First-principles data

Compound; Space group; System; Theory; Atomic volume [Å³ per atom]; experimental value
Fe2PtNi9; #123; -; EAM (force field); 11.2; -
MnGa4; #229; (001)-plane biaxial strain: +3.6%; MACE-MPA-0 (machine-learned potential); 18.7; -
Cs2RbBiF6; Fm-3m; +0.8% biaxial strain in the (001) plane; PBE; 25.2; unstrained Cs2RbBiF6 (Fm-3m): volume 22.96 Å³/atom (diffraction)
IrAl5; R-3c; -; RPBE; 15.3; -
CoPd; #166; under uniaxial strain of +1% in the [0001] direction; MEAM (force field); 13.2; -
NaCl-type BaS; -; -; PBEsol; 32.2; volume 32.58 Å³/atom (diffraction)
Cd2CuTi; P4/mmm; at 16 GPa; PBEsol; 15.2; -
CdZn4S4Te; #160; (0001)-plane biaxial strain: -2%; PET-OMAD-S (machine-learned potential); 21.4; -
MgHg7S6Se2; #156; -; r2SCAN; 26.5; -
CdI2-type SnSe2; -; (0001)-plane biaxial strain: +1%; r2SCAN+rVV10; 26.7; unstrained SnSe2 (P-3m1): volume 25.74 Å³/atom (diffraction)
BeHg2Zn; P21; -1% uniaxial strain along [001]; PBEsol; 17.7; -
ScCoSn; #62; -; PBE; 18.3; -
Fe; #213; -; SevenNet-l3i5 (machine-learned potential); 10.6; Fe (Im-3m): volume 11.64 Å³/atom (10 K, diffraction)
calcite-type MgCO3; -; (0001)-plane biaxial strain: +3%; PBE; 10.0; unstrained MgCO3 (R-3c): volume 9.31 Å³/atom (diffraction)
Ni2AuInSb; P3m1; -; MACE-MPA-0 (machine-learned potential); 17.5; -
KYHf2Se6; Amm2; -; PBEsol; 27.8; -
SnSSe; #11; (100)-plane biaxial strain: +1.6%; PBE+D3(BJ); 24.4; -
tetragonal WSi2; -; under uniaxial strain of -2.4% in the [110] direction; PBEsol; 13.2; unstrained WSi2 (I4/mmm): volume 13.48 Å³/atom (diffraction)
AlGaMgO4; #160; -; SevenNet-l3i5+D3(BJ) (machine-learned potential); 10.4; -
Fe3Pt4Ni5; #38; (010)-plane biaxial strain: +4.5%; PET-OMat-S (machine-learned potential); 13.6; -
Mg5Cd2O7; #139; -; PBE; 11.0; -
ZrTi3Se8; #115; -; PBEsol; 22.4; -
VWC; #31; under uniaxial strain of +0.8% in the [100] direction; PBE; 11.8; -
Mg4Zn3O7; #12; C2/m atomic arrangement with 43% mixed pairs; MACE-MPA-0 (machine-learned potential); 9.9; -